According to PBEsol, Ag2HgHfSTe3 (Cm) has a bulk modulus of 32 GPa. At the MACE-MPA-0+D3(BJ) (machine-learned potential) level, Ca2Sb2O7 (C2/m) shows a bulk modulus of 77 GPa. As measured, Ca2Sb2O7 (Imma) has a bulk modulus of 154.6 GPa (295 K, high-pressure X-ray diffraction to 9.23 GPa). At the PBEsol level, InGaY4N6 (Cm) shows a bulk modulus of 132 GPa. According to PBEsol, TiMo2Si2C5 (R3m) has a bulk modulus of 216 GPa. At the PBEsol level, MgZnO2 (P-4m2) shows a bulk modulus of 133 GPa. According to SevenNet-l3i5 (machine-learned potential), PtAg3Zn4 (P4/mmm) has a bulk modulus of 103 GPa. According to r2SCAN, CaLaRhPt (Amm2) has a bulk modulus of 76 GPa. At the PET-OMat-S+D3(BJ) (machine-learned potential) level, MgZnSe2 (Pmn21) shows a bulk modulus of 40 GPa. According to rev-vdW-DF2, PtN2O2 (R-3m) has a bulk modulus of 42 GPa. According to HISS, InZrCu4 (F-43m) has a bulk modulus of 127 GPa. According to PBEsol, CGeSi4 (Imm2) has a bulk modulus of 110 GPa. According to HSE06, W3B2 (P4/mbm) has a bulk modulus of 360 GPa. According to HSE06, La2InCuSi2 (P-6m2) has a bulk modulus of 76 GPa. At the BLYP+D4 level, Be2Cd2STe3 (Pmm2) shows a bulk modulus of 53 GPa. According to PET-OMat-S (machine-learned potential), Ta4RuCo (I422) has a bulk modulus of 210 GPa. According to PET-OMAD-S (machine-learned potential), ScAlN2 (Cmmm) has a bulk modulus of 219 GPa. According to PBEsol, BiSO (I4/mmm) has a bulk modulus of 80 GPa. According to PBEsol, TiNbWAl (I4/mmm) has a bulk modulus of 172 GPa. At the r²SCAN+D3(BJ) level, Al2IBr (C2/m) shows a bulk modulus of 14 GPa. According to PBEsol, Hf3Ni2Cu (P4/mmm) has a bulk modulus of 157 GPa. At the HSE06 level, BaInN (P4/nmm) shows a bulk modulus of 51 GPa. According to SevenNet-l3i5 (machine-learned potential), SrZrPb2O7 (C2) has a bulk modulus of 92 GPa. At the PET-OMat-S (machine-learned potential) level, AgMg2GaSe4 (I-42m) shows a bulk modulus of 47 GPa. According to PBEsol, ZrRhNiCu (Pmmm) has a bulk modulus of 192 GPa.